Q: What does r2SCAN+D3(BJ) give for Lu2PbI2 [R-3m] (-1.5% biaxial strain in the (0001) plane)?
A: The a-axis length is 4.250 Å, the lattice constant c is 31.80 Å, the density ρ is 8.124 g cm⁻³, the mean nearest-neighbour distance is 3.022 Å, the min. Pb–1NN distance is 2.964 Å and the longest Pb bond length in the first coordination shell is 2.964 Å.

Task: estimate the PBEsol result for Ba2FeSbO6 [Fm-3m] (remark: not the ground state).
Answer: volume per atom 13.2 Å³/atom

Q: What does HSE06 give for TiRhPtIn [I-4m2] (using the ScRhPtIn cell parameters)?
A: The D(E) averaged from about 0.2 eV below to about 0.2 eV above E_F is 0.298 states/eV per atom and the mean Fermi velocity ⟨v_F⟩ is 3.668 10⁵ m/s.

Q: What does MACE-MPA-0 (machine-learned potential) give for Nb6C2N [P312]?
A: The polycrystalline transverse sound velocity is 3.148 km s⁻¹ and the Debye temperature Θ_D from the average sound velocity is 437.5 K.

Task: estimate the optB86b-vdW result for Ca2Co2AgAuGe4 [C222] (remark: not the ground state).
Answer: D(E) averaged from about 0.4 eV below to about 0.4 eV above E_F 0.633 states/eV per atom, spin polarisation near the Fermi level -20.58 % and largest single-site spin moment (m_max) 1.030 Bohr magnetons

Task: estimate the SCAN result for Ba2MgPd [R3m].
Answer: volume per atom 40.6 Å³/atom

Task: estimate the PBEsol result for Al2B3As3Sb2 [Imm2] (under 16 GPa).
Answer: lowest zone-center optical phonon frequency (negative if imaginary) 13.77 cm-1

Task: estimate the r2SCAN result for TaRh2Zn [Pmmm].
Answer: D(E) averaged from about 0.2 eV below to about 0.2 eV above E_F 0.497 states/eV per atom, mean Fermi velocity ⟨v_F⟩ 4.839 10⁵ m/s, direction-averaged Drude plasma frequency 5.198 eV and ρ × λ (directional average) 10.44 10⁻¹⁶ Ω m²

Q: What does PBEsol give for Zn2InN [P63/mmc]?
A: The volume per atom is 15.0 Å³/atom.

Q: What does HSE06 give for SrInSiH [P3m1]?
A: The density ρ is 4.483 g cm⁻³, the mean nearest-neighbour distance is 2.272 Å, the a-axis length is 4.391 Å, the lattice constant c is 5.137 Å and the average nearest-neighbor distance at the 3-coordinate Si site is 2.610 Å.

Q: What does r2SCAN give for ZrAgAu [I4mm] (using the TiAgAu cell parameters)?
A: The mean nearest-neighbour distance is 2.794 Å and the average nearest-neighbor distance at the 10-coordinate Zr site is 2.839 Å.

Task: estimate the PBEsol result for SrCuSn3 [I4mm].
Answer: intrinsic resistivity at 300 K 20.0 micro-ohm cm

Task: estimate the HSE06 result for Zr2AgAs4 [P-4m2].
Answer: lowest zone-center optical phonon frequency (negative if imaginary) 62.21 cm-1

Task: estimate the PBEsol result for SrNiCuSi [R3m].
Answer: lowest zone-center optical phonon frequency (negative if imaginary) 80.25 cm-1, basal-plane ρ_e-ph at 300 K 8.724 micro-ohm cm, e-ph resistivity at 300 K (I ∥ c) 92.19 micro-ohm cm, electron-phonon coupling constant λ 0.291 and mean free path of electrons at 300 K 10.44 nm

Q: What does optB88-vdW give for CdPbO3 [R-3]?
A: The volume per atom is 14.5 Å³/atom.

Q: What does r2SCAN give for Ti4C3N [Cmmm]?
A: The D(E) averaged from about 0.2 eV below to about 0.2 eV above E_F is 0.210 states/eV per atom.

Experiment gives Mg2SiO4 (Fd-3m) at ambient pressure a highest zone-centre phonon of 834 cm⁻¹ (Raman).
Q: What does r2SCAN give for Mg2SiO4 [I-42d] (under 1.5 GPa) (remark: without LO-TO splitting)?
A: The highest-frequency Γ mode without LO–TO splitting is 961 cm-1.

Q: What does PET-OMat-S (machine-learned potential) give for CuVO3 [Cmcm] (remark: without LO-TO splitting)?
A: The highest-frequency Γ mode without LO–TO splitting is 949 cm-1.

Task: estimate the HISS result for In3Ga2P2Sb3 [C2] (+0.8% biaxial strain in the (010) plane).
Answer: calculated smallest valence-to-conduction band gap at the same k-point 1.261 eV, ΔE vs. the undeformed cell 1.089 meV/atom and mean in-plane stress σ_∥ (positive = tensile) 0.771 GPa

Task: estimate the MACE-MPA-0 (machine-learned potential) result for In2BiSbS6 [Pmn21] (remark: without LO-TO splitting).
Answer: highest-frequency Γ mode without LO–TO splitting 328 cm-1

Q: What does Tersoff (force field) give for Ge [P43212] (+3% biaxial strain in the (001) plane)?
A: The ΔE vs. the undeformed cell is 12.73 meV/atom and the mean in-plane stress σ_∥ (positive = tensile) is 3.069 GPa.

Q: What does PET-MAD-S 1.6+D3(BJ) (machine-learned potential) give for RbRhSe2 [R3m]?
A: The bulk modulus B is 60 GPa.

Q: What does r2SCAN+D3(BJ) give for VMo2S5Se [P3m1] (on the lattice of WMo2S5Se)?
A: The net magnetization is 0.11 μ_B/atom.

Task: estimate the MACE-MPA-0 (machine-learned potential) result for Y3ZnCd2In6 [C2/m].
Answer: E_f -0.40 eV per atom

Q: What does PBEsol give for In8PAs5Sb2 [R3m] (remark: without LO-TO splitting)?
A: The highest-frequency Γ mode without LO–TO splitting is 300 cm-1.

Task: estimate the r2SCAN result for Ba2CdBiAs [Cmc21].
Answer: highest phonon frequency at q = 0 for the cell used in the calculation 149.0 cm-1 and mixing energy relative to Ba2CdBi2 and Ba2CdAs2 in the Cmc21 structure 2.958 meV/atom

Q: What does LDA give for BaIrNiAu [R3m]?
A: The D(E) averaged from about 0.2 eV below to about 0.2 eV above E_F is 0.596 states/eV per atom and the mean Fermi velocity ⟨v_F⟩ is 3.289 10⁵ m/s.

Q: What does LDA give for Cs4TlICl4 [I4/m] (remark: doubtful: it includes the strain energy of another functional's geometry)?
A: The mixing energy relative to Cs4TlCl5 and Cs4TlI5 in the I4 structure is 12.55 meV/atom.

Task: estimate the HSE06 result for LaPd2Au [P4/mmm] (remark: without LO-TO splitting).
Answer: highest-frequency Γ mode without LO–TO splitting 146 cm-1

Task: estimate the TASK result for Sb2Te3 [Fdd2].
Answer: electron effective mass m* 0.18 m₀

Task: estimate the SG4 result for TiIrCoGe [I-4m2].
Answer: calculated electronic band gap 0.00 eV

Q: What does r2SCAN give for AlRh [Cmmm]?
A: The D(E) averaged from about 0.4 eV below to about 0.4 eV above E_F is 0.314 states/eV per atom, the direction-averaged Drude plasma frequency is 4.994 eV and the ρ × λ (directional average) is 17.38 10⁻¹⁶ Ω m².